LDA predicts that LaScCo4Ni2C2 in I4/mmm has a V/N of 11.4 Å³ per atom.

PBEsol gives In2GaSb3 in Imm2 (remark: without LO-TO splitting) a maximum zone-center phonon frequency (no LO-TO splitting) of 204 cm⁻¹.

r2SCAN predicts that GdRu2 in Fd-3m (remark: not the ground state) has a net spin moment of 0.10 Bohr magnetons per atom. As measured, GdRu2 (phase not stated) has a saturation moment per atom of 2.12 μB.

AFQMC predicts that CsAlF4 in P4/mmm has an atomisation energy per atom of 4.949 eV per atom.

rVV10 gives In4N3Sb in Pmm2 a calculated bandgap energy of 0.00 eV.

PET-MAD-S 1.6 (machine-learned potential) predicts that BaW2Se6 in C2/m has a lowest zone-center optical phonon frequency (negative if imaginary) of 28.83 cm⁻¹.

TPSS gives SrH2CdO2Cl2 in P3m1 a conduction-band effective mass of 0.47 mₑ.

PBEsol gives Hf2PtNiGe2 in R3m a directionally averaged hole effective mass (harmonic mean) of 0.569 mₑ, an arithmetic mean of the Voigt and Reuss shear moduli of 73.54 GPa, a Young's modulus (Voigt–Reuss–Hill average) of 191.1 GPa, an elastic modulus C11 of 258.4 GPa and an elastic modulus C12 of 113.3 GPa.

PET-OMAD-S (machine-learned potential) predicts that VMo in Cmmm (remark: without LO-TO splitting) has a maximum zone-center phonon frequency (no LO-TO splitting) of 274 cm⁻¹.

r2SCAN gives LiMgAuSe2 in Pccm a conduction-band effective mass of 0.64 mₑ.

PET-OMAD-S (machine-learned potential) gives LuCuGe in P63mc an arithmetic mean of the Voigt and Reuss shear moduli of 62.39 GPa, a Young's modulus (Voigt–Reuss–Hill average) of 154.3 GPa, an elastic modulus C11 of 186.1 GPa, an elastic modulus C12 of 77.11 GPa, an elastic modulus C13 of 53.05 GPa and an elastic modulus C33 of 150.4 GPa.

r2SCAN+D4 gives AlCu in P6/mmm a calculated bandgap energy of 0.00 eV. Measurements on AlCu (C2/m) find a band gap of 0 eV (metallic, no gap).

HSE06 gives BeCd2ZnTe4 in R3m a V/N of 30.4 Å³ per atom.

PBEsol predicts that Ti2TaNbGe2 in P-4m2 has a ΔHf of -0.52 eV per atom.

HSE06 predicts that MgSm2Y in P4mm has a calculated bandgap energy of 0.00 eV.

PBEsol gives TiN a V/N of 9.3 Å³ per atom. Experiment gives TiN (Fm-3m) a volume of 9.51 Å³/atom (diffraction).